{"compound": "MgMn2F6", "space_group": "P42/mnm", "method": "r2SCAN+U", "elastic constant C11 [GPa]": 117, "elastic constant C12 [GPa]": 90.9, "elastic constant C13 [GPa]": 73.8, "elastic constant C33 [GPa]": 179, "elastic constant C44 [GPa]": 34.0, "elastic constant C66 [GPa]": 80.8}
{"compound": "Y6PdZn5", "space_group": "Immm", "method": "r2SCAN", "elastic constant C44 [GPa]": 40.5, "elastic constant C55 [GPa]": 26.5, "elastic constant C66 [GPa]": 43.9}
{"compound": "Fe4OF6", "space_group": "C2/c", "method": "r2SCAN+U", "elastic constant C11 [GPa]": 176, "elastic constant C12 [GPa]": 88.8, "elastic constant C13 [GPa]": 88.5, "elastic constant C22 [GPa]": 164, "elastic constant C23 [GPa]": 90.4, "elastic constant C33 [GPa]": 181}
{"compound": "usovite-type Ba2CaCuV2F14", "method": "r2SCAN+U", "elastic constant C46 [GPa]": -1.8}
{"compound": "C4H4N4Cl2", "space_group": "P21/c", "method": "r2SCAN+rVV10", "elastic constant C44 [GPa]": 10.6, "elastic constant C55 [GPa]": 3.1, "elastic constant C66 [GPa]": 6.8, "elastic constant C15 [GPa]": -0.6, "elastic constant C25 [GPa]": -0.8, "elastic constant C35 [GPa]": 9.4}
{"compound": "C9H5BrO2", "space_group": "P21", "method": "r2SCAN+rVV10", "elastic constant C46 [GPa]": 0.3}
{"compound": "cubic BaF2", "space_group": "Fm-3m", "observed": "C11 = 92.08 GPa (298 K, ultrasonic pulse superposition), C12 = 42 GPa (300 K), C44 = 25.3 GPa (frankdicksonite, single crystal, 298 K)", "method": "r2SCAN", "elastic constant C11 [GPa]": 94.2, "elastic constant C12 [GPa]": 44.6, "elastic constant C44 [GPa]": 26.2}
{"compound": "BaZr2O5", "space_group": "C2/m", "method": "r2SCAN", "elastic constant C11 [GPa]": 185, "elastic constant C12 [GPa]": 95.2, "elastic constant C13 [GPa]": 88.5, "elastic constant C22 [GPa]": 285, "elastic constant C23 [GPa]": 93.3, "elastic constant C33 [GPa]": 151}
{"compound": "Ba2SnOF6", "space_group": "Cc", "method": "r2SCAN", "elastic constant C11 [GPa]": 92.0, "elastic constant C12 [GPa]": 42.6, "elastic constant C13 [GPa]": 39.9, "elastic constant C22 [GPa]": 89.1, "elastic constant C23 [GPa]": 50.0, "elastic constant C33 [GPa]": 118}
{"compound": "BiSnIrO6", "space_group": "P-31c", "method": "r2SCAN", "elastic constant C11 [GPa]": 254, "elastic constant C12 [GPa]": 138, "elastic constant C13 [GPa]": 98.7, "elastic constant C33 [GPa]": 136, "elastic constant C44 [GPa]": 70.4, "elastic constant C15 [GPa]": 18.6}
{"compound": "Zr6Ga2C", "space_group": "P21/c", "method": "r2SCAN", "elastic constant C11 [GPa]": 164, "elastic constant C12 [GPa]": 72.9, "elastic constant C13 [GPa]": 67.4, "elastic constant C22 [GPa]": 162, "elastic constant C23 [GPa]": 89.4, "elastic constant C33 [GPa]": 178}
{"compound": "TaPd4In", "space_group": "C2/m", "method": "r2SCAN", "elastic constant C11 [GPa]": 288, "elastic constant C12 [GPa]": 135, "elastic constant C13 [GPa]": 133, "elastic constant C22 [GPa]": 159, "elastic constant C23 [GPa]": 173, "elastic constant C33 [GPa]": 243}
{"compound": "Sc3Ni2Ga", "space_group": "P4/mmm", "method": "r2SCAN", "elastic constant C11 [GPa]": 161, "elastic constant C12 [GPa]": 70.1, "elastic constant C13 [GPa]": 85.1, "elastic constant C33 [GPa]": 136, "elastic constant C44 [GPa]": 58.9, "elastic constant C66 [GPa]": 55.1}
{"compound": "Ti4Rh5Pt4", "space_group": "I4/m", "method": "r2SCAN", "elastic constant C11 [GPa]": 322, "elastic constant C12 [GPa]": 169, "elastic constant C13 [GPa]": 195, "elastic constant C33 [GPa]": 325, "elastic constant C44 [GPa]": 136, "elastic constant C66 [GPa]": 104}
{"compound": "Mn3Fe2RhAs3", "space_group": "Amm2", "method": "r2SCAN", "elastic constant C11 [GPa]": 187, "elastic constant C12 [GPa]": 98.9, "elastic constant C13 [GPa]": 98.6, "elastic constant C22 [GPa]": 211, "elastic constant C23 [GPa]": 102, "elastic constant C33 [GPa]": 228}
{"compound": "Zn2Ti3O8", "space_group": "C2/m", "method": "r2SCAN", "elastic constant C11 [GPa]": 177, "elastic constant C12 [GPa]": 85.1, "elastic constant C13 [GPa]": 139, "elastic constant C22 [GPa]": 340, "elastic constant C23 [GPa]": 138, "elastic constant C33 [GPa]": 243}